DFT results

## titanium dioxide(B), N_O (site 3 of 4), 3.12% N
HSE06 results
remark: doubtful
calculated largest gap near EF: 2.258 eV
experiment: TiO2 (TiO2 (B), C2/m): band gap = 3.0 eV (n-type)

## ordered MoSe0.5Te1.5 (P3m1), neutral Te_i, 24-atom cell
HSE06@PBE results
remark: doubtful: the cells may differ in a second way, such as a distortion that only some of them made, so their differences needn't come from the stated change
calculated largest gap near EF: 0.842 eV
calculated HOMO-LUMO gap: 0.842 eV

## ordered ZnS0.5Se0.5 (R3m), Li_Zn (next to 3 S and 1 Se), 1 in 14
LDA results
calculated largest gap near EF: 1.847 eV
calculated HOMO-LUMO gap: 0.000 eV

## KBBF (KBe2BO3F2) (R32), neutral K vacancy, 36-atom cell
PBEsol results
calculated largest gap near EF: 6.366 eV
calculated HOMO-LUMO gap: 0.000 eV
experiment: undoped KBe2BO3F2 (R32): optical gap = 8.43 eV (UV absorption edge)

## In2Ga2S3Se (P3m1), under +1.5% of biaxial strain in the (0001) plane
SCAN results
calculated largest gap near EF: 0.890 eV
calculated HOMO-LUMO gap: 0.890 eV

## ordered W0.5Mo0.5SSe (P3m1)
B3LYP results
calculated largest gap near EF: 1.661 eV
calculated HOMO-LUMO gap: 1.661 eV
experiment: W0.5Mo0.5SSe (alloy, P63/mmc): optical gap = 1.74 eV (nanostructure, UV-Vis absorbance)

## In2Ga8As5Sb5 (P1), Al substituting for Ga (site 1 of 8), 1 in 16
PBE0+D3(BJ) results
remark: doubtful: the step to a band edge, which was taken from another method's bands, may not hold here
calculated largest gap near EF: 0.894 eV
calculated HOMO-LUMO gap: 0.894 eV

## zinc-blende GaAs (F-43m)
HSE06 results
calculated largest gap near EF: 1.155 eV
calculated HOMO-LUMO gap: 1.155 eV
experiment: band gap = 1.42 eV (cubic, direct)

## rhombohedral perovskite AlLaO3
PBEsol results
calculated largest gap near EF: 3.958 eV
calculated HOMO-LUMO gap: 3.958 eV
experiment: band gap = 5.6 eV (perovskite)

## InCrO2Cl2 (Pmm2)
rev-vdW-DF2 results
calculated largest gap near EF: 1.019 eV
calculated HOMO-LUMO gap: 1.019 eV

## ordered Ge0.5Si2.5N4 (I-4), neutral H_i, 28-atom cell
PBE results
calculated largest gap near EF: 2.730 eV
calculated HOMO-LUMO gap: 0.000 eV

## TiSn3S4Se4 (Cm)
r2SCAN results
calculated largest gap near EF: 0.371 eV
calculated HOMO-LUMO gap: 0.371 eV

## 4H-tin disulfide
PBE0 results
calculated largest gap near EF: 2.693 eV
calculated HOMO-LUMO gap: 2.693 eV
experiment: band gap = 2.22 eV (4-layer polytype, optical absorption)

## Li2TaNbO6 (R3), neutral O vacancy (site 2 of 2), 40-atom cell
PBEsol results
calculated largest gap near EF: 3.026 eV
calculated HOMO-LUMO gap: 0.397 eV

## β-silicon nitride, neutral N_i, 28-atom cell
PBE+D3(BJ) results
calculated largest gap near EF: 1.870 eV
calculated HOMO-LUMO gap: 0.820 eV
experiment: undoped Si3N4 (amorphous): band gap = 5.0 eV (approximate value)

## SnBiSbTe4 (C2/m), neutral Vac_Sn, 42-atom cell
LDA results
calculated largest gap near EF: 0.361 eV
calculated HOMO-LUMO gap: 0.000 eV